First-principles data

ordered InP0.25As0.75 (P-43m) (+0.8% uniaxial strain parallel to [111]) was studied in GFN1-xTB (tight binding), where its atomic volume equals 27.7 Å^3/atom.
Within rev-vdW-DF2, ordered Ge0.2Sn0.8C (R3m) is found to have a density ρ of 6.491 g/cc, a mean nearest-neighbour (NN) spacing of 2.120 Å, an a of 2.876 Å, a cell length c of 65.10 Å and a mean radius of the first coordination shell around the tin site of 2.904 Å.
In experiments on GeTe (Fm-3m), the volume is 26.81 Å³/atom (diffraction). GeTe (F-43m) was studied in rev-vdW-DF2, where its atomic volume equals 37.9 Å^3/atom.
As measured, unstrained GaP0.5As0.5 (alloy, F-43m) has a band gap of 2.0 eV (300 K). Within HSE06@PBE, ordered GaP0.5As0.5 (Cm) (-1.6% uniaxial strain parallel to [001]) is found to have a theoretical energy gap of 1.64 eV.
Experimentally, AuLi3 (Fm-3m) has a volume of 15.64 Å³/atom (diffraction). AuLi3 (Pm-3m) was studied in WC, where its atomic volume equals 15.3 Å^3/atom.
Within PET-OMAD-S (machine-learned potential), Ge4SiSn2Zr (Cm) (Cm chemical order, 0% hetero-pairs) is found to have a K0 of 59 GPa.
Within r²SCAN, Sc3Ga2AlN6 (Cm) (at 12 GPa) is found to have a theoretical energy gap of 2.33 eV.
Within r2SCAN+D3(BJ), Al3AsP2 (P3m1) is found to have a c13 of 44.68 GPa, a c33 of 173.6 GPa and a c44 of 43.58 GPa.